Pb3Si2O7 (R-3c): theory against experiment

Density
- calculated, DFT-r2SCAN: 6.72 g/cm³
- calculated, DFT-PBEsol: 6.87 g/cm³
- expt.: 6.707 g/cm³ (barysilite)

Lattice constant c
- calculated, DFT-PBEsol: 38.62 Å
- expt.: 38.7 Å (powder, Guinier X-ray diffraction)

Volume
- calculated, DFT-PBEsol: 15.91 Å³/atom
- calculated, DFT-r2SCAN: 16.25 Å³/atom
- calculated, SevenNet-0 (machine-learned potential): 17.18 Å³/atom
- expt.: 15.90 Å³/atom (diffraction)